Formula; Symmetry; Functional; V/N [Å³/atom]; experiment
CaTa₂O₆ (calcium metatantalate); P4₂/mnm, tetragonal; GGA-PBE; 12.9; CaTa2O6 (Pnma): volume 12.41 Å³/atom (diffraction)
FePtSi4; R-3m; GGA-PBEsol; 14.1; -
LiZnPTeSe3; P1; PET-OMAD-S (machine-learned potential); 25.7; -
rhombohedral LaAlO3; R-3c; DFT-LDA; 10.6; volume 10.85 Å³/atom (diffraction)
Al4PAs2Sb; Cmmm; r²SCAN; 18.9; -
Ru₃Pt; Imm2, orthorhombic; SevenNet-0 (machine-learned potential); 14.4; -
Li₂MnCoAs₂; P4̄m2, tetragonal; MACE-MPA-0 (machine-learned potential); 15.0; -
MgZnCd₈Se₁₀; Pm, monoclinic; PET-OMAD-S (machine-learned potential); 27.4; -
CsRbMg₂Cl₆; P6̄m2, hexagonal; PET-OMAD-S (machine-learned potential); 26.9; -
Ge₂SiN₄; R3m, rhombohedral; PET-MAD-S 1.6 (machine-learned potential); 9.3; -
LaYNb₂O₈; C2, monoclinic; GGA-PBE; 13.5; -
GeSiO₄; P2₁/c, monoclinic; rigid-ion Morse (force field); 8.9; -
RuVO4; Cmmm; PET-MAD-S 1.6 (machine-learned potential); 10.0; -
Sb3As; R3m; PW91; 29.0; -
WMoO6; Imma; PET-MAD-S 1.6 (machine-learned potential); 14.1; -
K₂ClI; R3̄m, rhombohedral; DFT-LDA; 33.0; -